Within PBEsol+DMFT, GdCuMnGe2 (space group I-4m2, tetragonal) (remark: 4f levels left out) is found to have a calculated E_gap of 0.00 eV.
Within HSE06+D3(BJ), W2VS5Te (space group Cm, monoclinic) (remark: doubtful) is found to have a calculated E_gap of 0.28 eV.
AgAuSn8 (space group C222, orthorhombic) (+2% biaxial strain parallel to (100)) was studied in BEEF-vdW (remark: doubtful: it relaxed to a cell whose proportions differ from the given one's by over 8%), where its calculated E_gap equals 0.00 eV.
Within DFT-LDA, MgHg3S2Te2 (space group Pm) is found to have a calculated E_gap of 0.00 eV.
Within PBE0, Ga5P3As2 (space group I-4m2) (on the lattice of In5P3As2) is found to have a calculated E_gap of 0.49 eV. Experimentally, unstrained GaAs0.4P0.6 (alloy, F-43m) has a band gap of 2.1 eV (300 K).
Within r²SCAN+SOC, MgFeO2 (space group I4_1/amd, tetragonal) is found to have a calculated E_gap of 0.00 eV.
ZrTi2CuCd2 (space group I4/mmm, tetragonal) (using the ZrTi2CuIn2 cell parameters) was studied in hybrid DFT (HSE06), where its calculated E_gap equals 0.00 eV.
Ti6Nb2VZn3 (space group Cmmm, orthorhombic) (+1.2% biaxial strain parallel to (001)) was studied in DFT (PBEsol), where its calculated E_gap equals 0.00 eV.